First-principles data

Calculations on wurtzite BP (under 7.5 GPa pressure) with GFN1-xTB (tight binding) yield a frequency of the lowest Γ-point optical mode (negative values denote imaginary frequencies) of 187.4 1/cm. Calculations on spinel MgGa$_2$O$_4$ [Fd-3m] (ε$_{biax}$ = -3% in the (001) plane) with SevenNet-0 (machine-learned potential) yield a total energy per atom referenced to zero strain of 11.06 meV atom⁻¹ and an avg. in-plane stress (+ = tension) of -5.721 GPa. With DFT (PBEsol), we obtain for the nickel iron silicide Ni$_3$FeSi$_4$ [R3] a crystal density of 6.545 g/cm³, a mean NN distance of 2.322 Å, a unit-cell parameter a of 6.276 Å, a lattice parameter c of 7.683 Å and a Ni-site bond length averaged over the 13 nearest neighbours of 2.540 Å. Calculations on the barium cadmium fluoride Ba$_3$CdF$_8$ [Pm] (uniaxially strained by +1.2% along [100]) with DFT (PBEsol) yield a unit-cell parameter a of 6.692 Å, a lattice constant b of 3.970 Å, a lattice parameter c of 7.496 Å, a crystal density of 5.652 g/cm³, a mean NN distance of 2.431 Å and a distance from barium to the closest atom in its first coordination shell of 2.488 Å. Calculations on BAlAsSb [R3m] with DFT (PBEsol) yield a crystal density of 4.726 g/cm³, a mean NN distance of 2.230 Å, a unit-cell parameter a of 3.844 Å, a lattice parameter c of 19.31 Å and a B-site bond length averaged over the 4 nearest neighbours of 2.277 Å. Calculations on Sn$_2$GeSiO$_8$ [Cmm2] (ε$_{biax}$ = +3% in the (010) plane) with DFT (PBE) yield a frequency of the lowest Γ-point optical mode (negative values denote imaginary frequencies) of 73.89 1/cm. With PET-MAD-S 1.6 (machine-learned potential), we obtain for TaMo2WAs6 [Cm] (+1.5% uniaxial strain along [010]) an atomic volume of 18 Å³ per atom. Calculations on the lanthanum selenide La$_8$Se [P-62m] with DFT-LDA yield an electronic DOS in a window of about ±0.2 eV centered on the Fermi energy of 1.328 states/eV per atom. With DFT (r2SCAN), we obtain for the gallium bromide Ga$_4$Br$_7$ [R-3m] (ε$_{biax}$ = +0.75% in the (0001) plane) a strain perpendicular to the (0001) plane of -0.187 %. With DFT (r2SCAN), we obtain for Sc4Al3N7 [Cm] (remark: doubtful: it includes the strain energy of another functional's geometry) a ΔE$_f$ of -1.8 eV atom⁻¹. With HSE06@PBE, we obtain for the lead yttrium gallium oxide PbYGaO$_4$ [I4mm] a computed band gap of 2.4 eV. With DFT (PBEsol), we obtain for γ-TiH [P4$_2$/mmc] a unit-cell parameter a of 2.911 Å, a lattice parameter c of 4.563 Å, a crystal density of 4.199 g/cm³ and a mean NN distance of 1.849 Å. With rev-vdW-DF2, we obtain for Pt3TeSe5 [P31m] (remark: without LO-TO splitting) a top zone-centre optical mode of 202 1/cm. Calculations on the platinum cobalt germanide Pt$_2$CoGe$_2$ [Amm2] (under 2.5 GPa pressure) with DFT (PBE) yield an atomic volume of 15 Å³ per atom. With DFT (PBEsol), we obtain for SnGeSi$_2$N$_4$ [I-4] a ΔE$_f$ of -0.3 eV atom⁻¹. With MACE-MPA-0 (machine-learned potential), we obtain for intermetallic Li$_4$CaZnSn$_2$ [R-3m] a B$_0$ of 27 GPa. Calculations on ordered Mg$_{0.375}$Zn$_{0.625}$Te [Pmm2] (Pmm2 ordered phase, 25% dissimilar pairs) with DFT (r2SCAN) yield an atomic volume of 30 Å³ per atom. Calculations on antiperovskite Lu$_3$InN with RPBE yield an electronic DOS in a window of about ±0.2 eV centered on the Fermi energy of 0.352 states/eV per atom. Calculations on Hg$_3$S$_2$Se [R3] with Stillinger-Weber (force field) yield a stiffness matrix element C44 of 20.06 GPa, a ν$_{VRH}$ of 0.341, a polycrystalline longitudinal sound velocity of 3.411 km/s, a polycrystalline transverse sound velocity of 1.677 km/s and a θ$_D$^el of 189.1 K. Experimentally, unstrained ZnTe (zinc blende, F-43m) has a highest zone-centre phonon of 177 cm⁻¹ (single crystal, 300 K, off-resonance Raman). Calculations on the zinc telluride ZnTe [F-43m] (+1% biaxial strain parallel to (001), zero out-of-plane strain) with DFT (PBE) (remark: without LO-TO splitting) yield a top zone-centre optical mode of 162 1/cm. Calculations on GeSi$_6$C$_7$ [R3m] with r2SCAN+rVV10 yield an atomic volume of 11 Å³ per atom. Experimentally, ScS (Fm-3m) has a formation enthalpy of -413 kJ/mol, or -2.14 eV/atom (NaCl type, 298 K). Calculations on NaCl-type ScS with DFT (PBEsol) yield a ΔE$_f$ of -2.0 eV atom⁻¹. When CuBr2 (C2/m) is measured, the density is 4.72 g/cm³ (298 K). With PBE+D3(BJ), we obtain for CuBr2 [P4/mmm] a crystal density of 4.177 g/cm³, a mean NN distance of 2.398 Å, a unit-cell parameter a of 4.797 Å, a lattice parameter c of 3.859 Å and a Br-site bond length averaged over the 2 nearest neighbours of 2.398 Å. Calculations on the barium nickel phosphide BaNi$_2$P$_2$ [I4/mmm] with revPBE yield an electronic DOS in a window of about ±0.2 eV centered on the Fermi energy of 0.753 states/eV per atom. Experimentally, TiPt3 (Pm-3m) has a volume of 14.80 Å³/atom (diffraction). Calculations on L12 TiPt3 [Pm-3m] with PET-OMat-S (machine-learned potential) yield an atomic volume of 15 Å³ per atom. Calculations on a 2D form of bismuth telluride Bi$_2$Te$_3$ with HSE06@PBE yield a computed min. direct gap of 1.873 eV. Calculations on BAlN$_2$ [P-4m2] with GW (G0W0 from PBE) yield a computed min. direct gap of 4.518 eV. With DFT (PBEsol), we obtain for SrCoOSe [Cmcm] an atomic volume of 18 Å³ per atom. As measured, AlN (P63mc) has a volume of 10.43 Å³/atom (diffraction). With PBE+D3, we obtain for B1 AlN an atomic volume of 8 Å³ per atom. With PBE0@PBE, we obtain for SO3 [R-3c] a computed min. direct gap of 3.774 eV. Calculations on TiHf2O6 [C222] with optB88-vdW yield a computed band gap of 4.2 eV. With DFT (PBEsol), we obtain for InGaPAs [Cm] a ΔE$_f$ of -0.2 eV atom⁻¹.